Calculated properties

DFT (r2SCAN) run on Hf2N2Se in #194 finished: computed widest gap in the density of states around E_F = 0.953 eV, computed energy separation between the highest filled and lowest empty states = 0.953 eV
hybrid DFT (HSE06) run on Ga3In4PAs6 in #1, neutral V(Ga) defect (site 3 of 3), 28-atom cell finished: computed widest gap in the density of states around E_F = 0.635 eV, computed energy separation between the highest filled and lowest empty states = 0.000 eV
hybrid DFT (HSE06) run on scheelite lutetium orthovanadate, Bi(Lu) defect, 1 in 8 finished: computed widest gap in the density of states around E_F = 3.814 eV, computed energy separation between the highest filled and lowest empty states = 3.814 eV [expt.: undoped LuVO4 (I41/amd): band gap 3.76 eV (optical absorption)]
AM05 run on GaScO3 in #146, Sn(Sc) defect (site 1 of 2), 1 in 8 finished: computed widest gap in the density of states around E_F = 2.668 eV, computed energy separation between the highest filled and lowest empty states = 0.000 eV
PBE0 run on InGaPSb in I212121 finished: computed widest gap in the density of states around E_F = 1.560 eV, computed energy separation between the highest filled and lowest empty states = 1.560 eV
hybrid DFT (HSE06) run on ordered Sc0.5Ga0.25Al0.25N in #12, neutral Al(Sc) defect, 32-atom cell finished: computed widest gap in the density of states around E_F = 2.575 eV, computed energy separation between the highest filled and lowest empty states = 2.575 eV
GW (G0W0 from r2SCAN) run on Al3In3P5As in #25 finished: computed widest gap in the density of states around E_F = 1.916 eV, computed energy separation between the highest filled and lowest empty states = 1.916 eV
DSH run on Gd2Sn2O7 in Fd-3m finished: computed widest gap in the density of states around E_F = 5.463 eV, computed energy separation between the highest filled and lowest empty states = 5.463 eV, maximum local spin moment = 6.980 Bohr magnetons [expt.: band gap 4.9 eV (experimental value quoted from Pei et al.), ordered moment 6 μB (pyrochlore, for Gd, 0.1 K, powder neutron diffraction)]
AM05 run on wurtzite GaAs in P63mc finished: computed widest gap in the density of states around E_F = 0.463 eV, computed energy separation between the highest filled and lowest empty states = 0.463 eV [expt.: GaAs (zincblende, F-43m): band gap 1.42 eV (298 K)]
SCAN0 run on CuP2O4H4 in #14, Si(P) defect, 25% Si (remark: doubtful) finished: computed widest gap in the density of states around E_F = 3.205 eV
DD-RSH-CAM run on FrY2F7 in Cmmm finished: computed widest gap in the density of states around E_F = 11.95 eV, computed energy separation between the highest filled and lowest empty states = 11.95 eV
hybrid DFT (HSE06) run on barium bismuth oxyborate (BaBiBO4) in #12 finished: computed widest gap in the density of states around E_F = 4.188 eV, computed energy separation between the highest filled and lowest empty states = 4.188 eV
hybrid DFT (HSE06) run on MgAuF5 in P-1 finished: computed widest gap in the density of states around E_F = 4.518 eV, computed energy separation between the highest filled and lowest empty states = 4.518 eV
hybrid DFT (HSE06) run on h-yttrium indium oxide, P(O) defect (site 3 of 4), 1 in 18 finished: computed widest gap in the density of states around E_F = 1.240 eV, computed energy separation between the highest filled and lowest empty states = 1.240 eV, net μ_spin per cell = 1 Bohr magnetons, maximum local spin moment = 0.440 Bohr magnetons [expt.: undoped YInO3 (P63cm): band gap 3.8 eV (powder, diffuse reflectance edge)]
r2SCANh run on FeSi2 in Cmce, Ta substituting for Fe (site 2 of 2), 1 in 16 (remark: doubtful) finished: computed widest gap in the density of states around E_F = 1.063 eV [expt.: undoped FeSi2 (beta (orthorhombic), Cmce): band gap 0.81 eV (single crystal, 4 K, optical transmission)]
hybrid DFT (HSE06) run on VZnO3 in #63, Cl(O) defect (4-fold site), 1 in 18 (remark: doubtful) finished: computed widest gap in the density of states around E_F = 1.554 eV